With LDA, we obtain for VPd (P4/mmm) an E_form of -0.2 eV/atom.
Calculations on Hg4BeS4Se (R3m, No. 160) with PBEsol yield an E_form of -0.3 eV/atom.
Calculations on CdRuNiPb (F-43m, No. 216) with LDA yield a theoretical band gap Eg of 0.0 eV.
Calculations on HgZnO2 (C222) with PBEsol yield a volume per atom of 14 Å³ per atom.
With HISS, we obtain for SrV2PdO8 (P-3, No. 147) a theoretical band gap Eg of 4.2 eV.
Calculations on pyrite-type PtSb2 (Pa-3, No. 205) (-0.75% biaxial strain in the (001) plane) with r²SCAN (remark: without LO-TO splitting) yield a highest optical phonon frequency at Γ of 204 1/cm. When unstrained PtSb2 (Pa-3) is measured, the highest zone-centre phonon is 202 cm⁻¹ (single crystal, 295 K, far-infrared reflectivity).
Calculations on In5Ga2P5As2 (R3m) (-1.5% biaxial strain in the (0001) plane) with RS-DDH yield a theoretical band gap Eg of 0.8 eV.
With r2SCAN+D3(BJ), we obtain for Nb3Te2 (I4/mmm, No. 139) (+2% biaxial strain in the (001) plane) (remark: without LO-TO splitting) a highest optical phonon frequency at Γ of 269 1/cm.
With optB86b-vdW, we obtain for CaTiSb2 (R3m) (remark: doubtful: it includes the strain energy of another functional's geometry) an E_form of -0.6 eV/atom.
With BEEF-vdW, we obtain for ZrCo2Sn (I4/mmm, No. 139) a volume per atom of 16 Å³ per atom. When ZrCo2Sn (Fm-3m) is measured, the volume is 15.13 Å³/atom (diffraction).
Calculations on NbCu2 (P6/mmm, No. 191) with HSE06 yield a volume per atom of 14 Å³ per atom.
Calculations on CaPd2P4 (I4/mmm, No. 139) (on the lattice of BaPd2P4) with PET-OMat-S (machine-learned potential) yield a lowest q = 0 optical phonon frequency ν_opt (minus sign if imaginary) of 53.76 1/cm.
With rVV10, we obtain for MgLa2ZrO6 (C2/m, No. 12) (remark: doubtful: it includes the strain energy of another functional's geometry) an E_form of -3.5 eV/atom.
With PBEsol, we obtain for LiAu (P4/nmm, No. 129) (4 + 4 superlattice) a volume per atom of 17 Å³ per atom.
With HSE06, we obtain for K2Tl3InCl6 (C2, No. 5) a theoretical minimum direct band gap of 3.615 eV.
With LDA, we obtain for InAlPAs (P3m1, No. 156) an E_form of -0.3 eV/atom.